Computed values

When Li2PbSnS5 [P3m1] is calculated with rev-vdW-DF2, the calculated bandgap energy is 0.00 eV.
We ran DFT-HSE06 on FPb₂ScTe₃ [I4mm] (at 3 GPa) and found that its calculated bandgap energy is 0.97 eV.
When strontium titanium hafnium oxide (SrTi₂HfO₆) [R32] is calculated with DFT-PBEsol, the enthalpy of formation is -3.05 eV/atom.
When wurtzite BrLi [P6₃mc] (-3% uniaxial strain along [1-100]) is calculated with B3PW91, the calculated bandgap energy is 6.62 eV. When unstrained BrLi (Fm-3m) is measured, the optical gap is 7.2 eV (lowest absorption peak).
We ran DFT-r2SCAN on beryllium oxide (BeO) [P4₂/mnm] (-1% biaxial strain in the (001) plane) and found that its calculated minimum direct band gap is 8.259 eV. Measurements on unstrained BeO (wurtzite, P63mc) find a band gap of 10.59 eV.
When fluorite O₂Ti is calculated with rSCAN, the enthalpy of formation is -3.12 eV/atom. Experimentally, O2Ti (P42/mnm) has a formation enthalpy of -943.9 kJ/mol (298 K, CODATA review of thermochemical data).
When GePdPtSi [Pm] is calculated with PET-OMat-S (machine-learned potential), the wavenumber of the lowest-lying optical phonon at the Brillouin zone centre (negative if imaginary) is 48.81 1/cm.
We ran PET-OMat-S (machine-learned potential) on CdSSnTe [R3m] and found that its enthalpy of formation is -0.35 eV/atom.
We ran GFN1-xTB (tight binding) on Mo₂S₃Se₅W₂ [Pm] (-1.2% biaxial strain in the (001) plane) and found that its effective mass of electrons is 0.74 m0.
When cesium yttrium zirconium oxide (CsYZr₂O₆) [P4/mmm] is calculated with DFT-PBE (remark: doubtful), the hole effective mass mh* harmonically averaged over directions is 1.574 m0.
When Pb₇S₂Se₅ [C2/m] is calculated with PET-MAD-S 1.6 (machine-learned potential), the enthalpy of formation is -0.69 eV/atom.
We ran SCAN on wurtzite BP (-1% biaxial strain in the (0001) plane) and found that its wavenumber of the lowest-lying optical phonon at the Brillouin zone centre (negative if imaginary) is 248.5 1/cm.
When cesium indium oxide (CsInO₂) [P6₃/mmc] is calculated with r²SCAN+D4, the effective mass of electrons is 0.31 m0.
We ran DFT-PBEsol on a two-dimensional (2D) nanosheet of bismuth telluride (Bi₂Te₃) (+3% uniaxial strain along a shortest lattice vector) and found that its strain energy is 4.483 meV atom⁻¹ and its uniaxial stress (tension positive) is 1.460 N/m.
We ran r²SCAN+rVV10 on Bi₂OS₂ [P4/nmm] and found that its calculated minimum direct band gap is 1.083 eV. In the lab, Bi2OS2 (P4/nmm) shows a band gap of 0.99 eV (tetragonal layered, CeOBiS2 type, powder, diffuse reflectance).
When InAlSb2 [Ima2] is calculated with PET-OMat-S (machine-learned potential), the mean atomic volume is 33.2 Å³ per atom.
We ran DFT (LDA) on C₃Pb₂Si₃Sn₂ [R3m] and found that its mean atomic volume is 17.7 Å³ per atom.
When iridium palladium silicide (IrPd₃Si₄) [Pm] (+3% uniaxial strain along [001]) is calculated with DFT-PBE, the average DOS within approximately ±0.2 eV of the Fermi level is 0.254 states/eV per atom, the strain energy is 5.969 meV atom⁻¹ and the uniaxial normal stress (compression negative) is 4.323 GPa.
We ran rev-vdW-DF2 on 1T-HfSe2 [P-3m1] (-1% uniaxial strain along [11-20]) (remark: without LO-TO splitting) and found that its highest-frequency Γ mode without LO–TO splitting is 226 1/cm.
We ran PET-OMat-S (machine-learned potential) on La2ZnSiO6 [P4/mmm] and found that its G_VRH is 83.59 GPa, its VRH Young's modulus is 215.4 GPa, its C11 is 282.3 GPa, its C12 is 113.9 GPa, its C13 is 107.3 GPa and its C33 is 303.6 GPa.
We ran HSE06@PBE on GeN₄Si₂ [Imma] (+3.38% shear strain between [010] and [001]) and found that its calculated minimum direct band gap is 3.053 eV.
We ran DFT-r2SCAN on MgZn3O4 [Cc] (-3% biaxial strain in the (001) plane, other dimensions held) and found that its effective mass of electrons is 0.26 m0.
When GePd₄Si [P-6m2] (at 4.5 GPa) is calculated with DFT-PBE, the average DOS within approximately ±0.2 eV of the Fermi level is 0.491 states/eV per atom.
When indium telluride (InTe) [P6₃/mmc] (at 2 GPa) is calculated with PBE+D3(BJ), the G_VRH is 16.53 GPa, the VRH Young's modulus is 42.94 GPa, the C11 is 59.72 GPa, the C12 is 24.77 GPa, the C13 is 21.58 GPa and the C33 is 65.20 GPa.
We ran GFN1-xTB (tight binding) on HfSi2N4 [R3m] (on the lattice of GeSi2N4) and found that its effective mass of electrons is 2.46 m0.
We ran SevenNet-l3i5 (machine-learned potential) on LiNi2Si [P63/mmc] and found that its wavenumber of the lowest-lying optical phonon at the Brillouin zone centre (negative if imaginary) is 89.34 1/cm.
When Y3ScO6 [R3] (-0.5% biaxial strain in the (10-10) plane) is calculated with DFT (LDA), the calculated bandgap energy is 4.48 eV.
We ran DFT-PBEsol on TaWCN [Pmm2] and found that its average DOS within approximately ±0.2 eV of the Fermi level is 0.124 states/eV per atom.
When the Ni-Cu-Al compound NiCu₃Al₈ [C2] is calculated with DFT-PBE, the enthalpy of formation is -0.24 eV/atom.
We ran PW91 on rock-salt PbTe and found that its calculated minimum direct band gap is 0.800 eV. In experiments on it, the smallest direct gap is 0.32 eV (rocksalt, 300 K, direct).
When fcc Fe is calculated with PET-OMat-S (machine-learned potential) (remark: not the ground state), the vL (polycrystal) is 5.147 km s⁻¹, the aggregate shear-wave velocity VS is 3.326 km s⁻¹ and the elastic Debye temperature θD is 498.9 K. Experiment gives Fe (Im-3m) a longitudinal speed of sound of 5900 m/s, or 5.9 km/s (298 K) and a transverse speed of sound of 3.23 km/s (polycrystal, 293 K). Experiment gives Fe (phase not stated) a Debye temperature of 467 K (calorimetric, approximate high-temperature limit).
We ran DFT (LDA) on Cl₂I₂MnNi [Cm] (+2.4% uniaxial strain along [001], other dimensions held) and found that its net magnetization is 1.13 μ_B/atom.